Simulation summary

TiMoSe₄ in Imma, orthorhombic was studied in r2SCAN, where its calculated VBM–CBM gap equals 0.00 eV.
hcp In in P6₃/mmc, hexagonal was studied in RPBE (remark: without LO-TO splitting), where its maximum zone-center phonon frequency (no LO-TO splitting) equals 95 cm^-1.
MgAg₂SiS₄ in I4̄, tetragonal ((001) plane strained biaxially by +4.5%) was studied in PBEsol, where its strain-induced change in total energy equals 13.62 meV/atom and its direction-averaged in-plane stress σip (positive for tension) equals 2.233 GPa.
Hf5Co4Ni in P4/mmm (+3% biaxial strain in the (001) plane) was studied in PBEsol, where its calculated VBM–CBM gap equals 0.00 eV.
Within PBE, AlCu in R-3m is found to have a cell volume per atom of 13.9 A^3/atom. Experiment gives AlCu (C2/m) a volume of 14.03 Å³/atom (diffraction).
Ca2TiCoO6 in P4/mmm was studied in PBEsol, where its density of states within about 0.2 eV of the Fermi energy equals 0.397 states/eV per atom and its spin polarisation in the vicinity of the Fermi level equals -88.39 %.
FeSn₂ in Fmmm, orthorhombic ([001] axis strained uniaxially by -2%) was studied in PBE, where its cell volume per atom equals 18.9 A^3/atom. In the lab, unstrained FeSn2 (I4/mcm) shows a volume of 18.97 Å³/atom (diffraction).
ordered Ge₀.₈Si₀.₂ in Imma, orthorhombic ((001) plane strained biaxially by +3%) was studied in GFN1-xTB (tight binding), where its cell volume per atom equals 24.5 A^3/atom.
TaW2Re in F-43m was studied in PBE+SOC (remark: doubtful), where its density of states within about 0.2 eV of the Fermi energy equals 0.413 states/eV per atom.
Within HSE06, ordered Si₀.₅Ge₀.₅ in P2₁/m, monoclinic ((001) plane strained biaxially by -2%) is found to have a calculated VBM–CBM gap of 0.75 eV. As measured, Si0.5Ge0.5 (alloy, amorphous) has an optical gap of 1.43 eV (film, hydrogenated a-Si,Ge:H, about 50 at.% Ge, magnetron sputtered, Tauc plot).
Pb4SnS3Te2 in I4mm (+1% uniaxial strain along [110]) was studied in r2SCAN, where its calculated lowest direct bandgap equals 0.198 eV.
Within PBEsol, MgScS₂I in I4̄m2, tetragonal is found to have a formation energy from the elements of -1.41 eV per atom.